Simulation summary

PET-OMAD-S (machine-learned potential) predicts that omega-Ti has a volume of 16 Å³ per atom. Experiment gives Ti (P63/mmc) a volume of 17.66 Å³/atom (diffraction). GGA-PBEsol predicts that SnSTe (F-43m) has a volume of 29 Å³ per atom. LDA predicts that rock-salt InN (No. 225) has a volume of 12 Å³ per atom. When InN (P63mc) is measured, the volume is 15.39 Å³/atom (diffraction). PBE+U predicts that CdNiV2O6 (P1) has a volume of 11 Å³ per atom. LDA gives NbP (No. 194) (initially NiAs-type) a volume of 15 Å³ per atom. PET-OMAD-S (machine-learned potential) gives Al6NP5 (No. 157) a volume of 18 Å³ per atom. MEAM (force field) predicts that Fe2Mn (No. 12) ((001) biaxial strain, ε = +1.5%) has a volume of 12 Å³ per atom. PET-MAD-S 1.6 (machine-learned potential) gives wurtzite SeZn (No. 186) ((0001) biaxial strain, ε = +2%) a volume of 23 Å³ per atom. When unstrained SeZn (P63mc) is measured, the volume is 22.39 Å³/atom (diffraction). GGA-PBEsol predicts that InSe (No. 194) has a volume of 25 Å³ per atom. LDA gives B5GaN3P3 (No. 156) (under 4.5 GPa) a volume of 9 Å³ per atom. PET-OMAD-S+D3(BJ) (machine-learned potential) gives tetragonal NaNbO3 (No. 127) ((100) biaxial strain, ε = +0.5%) a volume of 12 Å³ per atom. Experiment gives unstrained NaNbO3 (Pbcm) a volume of 11.88 Å³/atom (diffraction). GGA-PBE predicts that Ag5InSn2 (No. 25) (under 1 GPa) has a volume of 20 Å³ per atom. GGA-PBEsol predicts that HfO3Sr (No. 62) has a volume of 13 Å³ per atom. GGA-PBEsol predicts that CdZnSe2 (P3m1) has a volume of 25 Å³ per atom. GFN1-xTB (tight binding) gives ordered Sn0.4Ge0.2Si0.4 (No. 44) a volume of 26 Å³ per atom. PET-OMat-S (machine-learned potential) predicts that LaO3Y (No. 156) ((0001) biaxial strain, ε = -3.6%) has a volume of 15 Å³ per atom. PBE+D3(BJ) gives MoSeTe (No. 160) ((0001) biaxial strain, ε = +1%) a volume of 22 Å³ per atom. GGA-PBEsol predicts that Ag2F5LiNa2 (No. 44) (under 6 GPa) has a volume of 12 Å³ per atom. rVV10 predicts that HfZrN2F2 (P-4m2) has a volume of 12 Å³ per atom. PET-MAD-S 1.6 (machine-learned potential) predicts that ordered Sc0.5In0.25Ga0.25N (No. 10) has a volume of 11 Å³ per atom. Stillinger-Weber (force field) gives ordered Hg0.5Zn0.5S0.5Se0.5 (No. 156) ((11-20) biaxial strain, ε = -1%) a volume of 24 Å³ per atom. GGA-PBEsol gives Pt a volume of 15 Å³ per atom. In experiments on it, the volume is 15.09 Å³/atom (diffraction). GGA-PBEsol gives HfNbO8VW (No. 47) a volume of 11 Å³ per atom. GFN1-xTB (tight binding) predicts that ordered Sn0.25Ge0.75 (No. 160) ((0001) biaxial strain, ε = +1%) has a volume of 27 Å³ per atom. MACE-MPA-0 (machine-learned potential) gives AgCoNi (No. 156) a volume of 13 Å³ per atom. PET-OMat-S (machine-learned potential) gives tetragonal PbTiO3 (P4mm) (+2% biaxial strain in the (110) plane) (remark: doubtful: it relaxed to a cell whose proportions differ from the given one's by over 8%) a volume of 14 Å³ per atom. Experimentally, unstrained PbTiO3 (P4mm) has a volume of 12.67 Å³/atom (158 K, diffraction). PET-OMAD-S (machine-learned potential) gives ordered Zr0.4Ti0.6N (No. 12) (under uniaxial strain of +3% in the [001] direction) a volume of 10 Å³ per atom. GGA-PBEsol gives GeV4C4Sn (P3m1) a volume of 13 Å³ per atom. GGA-PBEsol predicts that ordered Mg0.25Zn0.75O (No. 8) has a volume of 12 Å³ per atom. GGA-PBEsol predicts that ordered Cd0.5Zn0.5S (No. 156) ((11-20) biaxial strain, ε = +3%) has a volume of 23 Å³ per atom. Stillinger-Weber (force field) predicts that ordered Hg0.5Zn0.5S (No. 156) (under uniaxial strain of +3% in the [11-20] direction) has a volume of 23 Å³ per atom. GFN1-xTB (tight binding) predicts that O2Ti-II (No. 60) has a volume of 9 Å³ per atom. Measurements on O2Ti (P42/mnm) find a volume of 10.39 Å³/atom (300 K, diffraction).